Simulation summary

Experiment gives BaFeO3 (cubic perovskite, Pm-3m) at ambient pressure a saturation moment per atom of 0.7 μB (powder, in a saturating field, magnetisation). sX-LDA gives cubic perovskite BaFeO3 (under 3 GPa pressure) a net moment of 0.80 μB/atom. r2SCAN meta-GGA predicts that orthorhombic Sc2CoPt3Ag2 (Fmmm) has a net moment of 0.13 μB/atom. DFT (PBEsol) gives rhombohedral CsRb2CeCl6 (R3) a net moment of 0.10 μB/atom. HSE06 hybrid DFT gives monoclinic MnPtNi4 (P2/m) a net moment of 1.32 μB/atom. DFT (PBEsol) gives hexagonal VO2 (P63/mmc) a net moment of 0.20 μB/atom. SCAN+rVV10 gives tetragonal Pt2NiGa (P4/mmm) (+6.75% shear deformation between [001] and [100]) a net moment of 0.23 μB/atom. r2SCAN meta-GGA predicts that VCu3 (Pm-3m) (on the lattice of VIr3) has a net moment of 0.86 μB/atom. WC predicts that rhombohedral CaMnSiCO6 (R3) has a net moment of 0.50 μB/atom. DFT (PBEsol) gives rhombohedral MnSiO3 (R-3) (+1.6% (0001) biaxial strain) a net moment of 0.00 μB/atom. DFT-LDA gives tetragonal FePtCoNi5 (P4/mmm) a net moment of 0.98 μB/atom. HLE17 gives orthorhombic MnPt2 (Immm) (remark: not the ground state) a net moment of 1.57 μB/atom. HSEsol predicts that trigonal MnSeF (P3m1) (+0.75% shear deformation between [11-20] and [1-100]) has a net moment of 1.33 μB/atom. BEEF-vdW gives V4I3Br5 (Cm) (remark: not the ground state) a net moment of 1.00 μB/atom. optB88-vdW gives tetragonal CoNi2 (I4/mmm) ((001) biaxial strain, ε_∥ = +1%, ε_⊥ = 0) a net moment of 0.97 μB/atom. optB88-vdW predicts that La3MoO6 (R-3) (remark: not the ground state) has a net moment of 0.20 μB/atom. HSE06 hybrid DFT gives tetragonal MnCuSe2 (P-4m2) a net moment of 1.00 μB/atom.